RhGe4 (P3121): calculated and measured properties

Superconducting temperature. Experiment gives 2.5 K (hexagonal). Calculations give 2.5 K with r²SCAN, by Allen and Dynes formula, 2.3 K with anisotropic Eliashberg theory in r²SCAN, 2.2 K with r²SCAN, 2.5 K with r²SCAN, by McMillan's formula and 2.2 K with isotropic Eliashberg theory in r²SCAN.

Lattice constant c. In the lab it is 7.802 Å (hexagonal, synthesised at 2.5 GPa), 7.808 Å (290 K, X-ray diffraction) and 7.803 Å (300 K, X-ray diffraction). Calculations give 7.829 Å with r²SCAN.

Band gap. In the lab it is 0 eV (hexagonal, a metal, no gap). Calculations give 0.00 eV with PBEsol, 0.00 eV with WC, 0.00 eV with optPBE-vdW, 0.00 eV with PBEsol+DMFT, 0.00 eV with r²SCAN+rVV10, 0.00 eV with HISS, 0.00 eV with BEEF-vdW, 0.00 eV with r²SCAN, 0.00 eV with LDA, 0.00 eV with optB88-vdW and 0.00 eV with HSE06.